First-principles data

Experiment gives PdBe (Pm-3m) a volume of 11.13 Å³/atom (diffraction). Calculations on B2 PdBe in Pm-3m with DFT (r2SCAN) yield an average volume per atom of 11.1 A^3/atom.
With r2SCAN+D4, we obtain for Cu2WS7 in P2_1 a net magnetization of 0.00 μB/atom.
Calculations on ZnSi2O5 in P2_1/c with DFT (r2SCAN) yield a net magnetization of 0.00 μB/atom.
Calculations on CrP2N5 in P21/c with r2SCAN+rVV10 yield a formation energy of -0.54 eV per atom.